Computed values

formula, space group, case, method, remark, result, lab value
alpha-NaAlO2, R-3m, -, PBE+D3, -, mean electron mass 0.40 electron masses, -
cubic Mg3As2, "Pn-3m, No. 224", -, DFT (LDA), -, computed band gap 0.5 eV, "Mg3As2 (cubic, Ia-3): band gap = 2.6 eV"
orthorhombic W2V2CN3, "Pmm2, No. 25", "(001) biaxial strain, ε = +2%", DFT-r2SCAN, -, density of states within about 0.2 eV of the Fermi level 0.290 states/eV per atom, -
L10 PtCo, -, -, DFT-PBEsol, -, net moment 1.1 μB per atom, net moment = 1.2 μB/atom
HfNb3Si4, Pm, -, PET-MAD-S 1.6 (machine-learned potential), -, bulk modulus 181 GPa, -
rhombohedral AlIn2Sc2N5, "R3m, No. 160", -, DFT-PBEsol, -, hole mass (harmonic mean over directions) 0.562 m_e, -
HfCoSi, F-43m, -, DFT-PBE, -, density of states within about 0.2 eV of the Fermi level 1.780 states/eV per atom; mean Fermi velocity 1.651 10⁵ m/s; largest spin moment on one atom 0.000 μB, -
rhombohedral Bi2Se3, R-3m, -, r²SCAN+rVV10, -, volume 29 Å³ per atom, volume = 28.38 Å³/atom (diffraction)
trigonal AlSbO4, "P3_221, No. 154", -, DFT-PBEsol, without LO-TO splitting, top optical phonon 923 cm⁻¹, -
monoclinic BaPTe3, "P2_1/c, No. 14", -, MACE-MPA-0 (machine-learned potential), -, energy of formation -0.7 eV per atom, -
Zr4C3N, R-3m, -0.8% biaxial strain in the (10-10) plane, DFT-PBE, -, lattice constant a 3.320 Å; lattice constant c 32.16 Å; density 6.776 g/cm³; mean distance to the nearest neighbour 2.307 Å; shortest distance from Zr to its first shell of neighbours 2.285 Å; longest distance from Zr to its first shell of neighbours 2.383 Å, -
monoclinic ZrHfSe2Te2, "Pm, No. 6", +2% axial strain in the [010] direction, PBE+D3(BJ), -, volume 27 Å³ per atom, -